Within r²SCAN, La2RhIr3Si4 [Ibam, orthorhombic] is found to have a density of 10.07 g/cm3, a decomposition energy (negative if stable) of 1 meV atom⁻¹, an energy of cohesion of 6.46 eV per atom and a total density of states (TDOS) at EF of 0.36 per eV per atom.

Within PBEsol, Ti5Sb3Se [P63/mcm] is found to have a net spin moment of 0.00 μB/atom.

Within PBE, orthorhombic CeFeO3 is found to have a net spin moment of 0.00 μB/atom.

Within r2SCAN+rVV10, Cs2AgAu [R-3m] is found to have a net spin moment of 0.00 μB/atom.

Within r2SCAN+U, BiNiReO6 [Cc] is found to have a mean atomic volume of 15.1 Å³/atom.

RbVF4 [P4/mmm, tetragonal] was studied in r2SCAN linear response, Monte Carlo, where its antiferromagnetic ordering temperature T_N from linear-response exchange parameters equals 45 K.

Within HSE06, K2BaW2O8 [R-3m, rhombohedral] is found to have a calculated minimum vertical gap between the valence and conduction bands of 6.46 eV.

Ti3Ni4 [R-3, rhombohedral] was studied in r²SCAN, where its density equals 6.99 g/cm3, its decomposition energy (negative if stable) equals 16 meV atom⁻¹, its energy of cohesion equals 5.07 eV per atom and its total density of states (TDOS) at EF equals 0.67 per eV per atom.

Within r2SCAN+U, TiWO4 [I4_1md, tetragonal] is found to have a largest local moment of 0.92 Bohr magnetons, a magnetization of 0.35 T and a ferromagnetic stabilization energy relative to the lowest competing magnetic order of 7.9 meV per magnetic atom.

Within PBE, Ba5Re2N8 [P-4, tetragonal] is found to have a density of 5.97 g/cm3, a decomposition energy (negative if stable) of -66 meV atom⁻¹ and an energy of cohesion of 5.18 eV per atom.

Within r2SCAN+U, LiCrMo2O8 [P1, triclinic] is found to have a largest local moment of 2.40 Bohr magnetons, a magnetization of 0.00 T and a ferromagnetic stabilization energy relative to the lowest competing magnetic order of -5 meV per magnetic atom. Experiment gives LiCrMo2O8 (P-1) an ordered moment of 2.3 μB (for Cr, low-temperature neutron diffraction).

Within HSE06, TlMn3AlO8 [R-3m] is found to have a calculated band gap Eg of 3.00 eV.

Within r²SCAN, Li3MoBr6 [P-62m, hexagonal] is found to have a mean atomic volume of 24.3 Å³/atom.

Within r2SCAN+U, CrMoO4 [Cm, monoclinic] is found to have a density of 5.54 g/cm3 and a decomposition energy (negative if stable) of 5 meV atom⁻¹.

Within r2SCAN+rVV10, RbIn2NbSe6 [P1, triclinic] is found to have a net spin moment of 0.00 μB/atom.

NbSbO4F2 [I2_12_12_1, orthorhombic] (temperature: 1200) was studied in PET-MAD corrected by r2SCAN, by classical dynamics at 300 K, where its linear thermal expansion coefficient at room temperature from molecular dynamics with a DFT-corrected potential equals 3.2 10⁻⁶/K.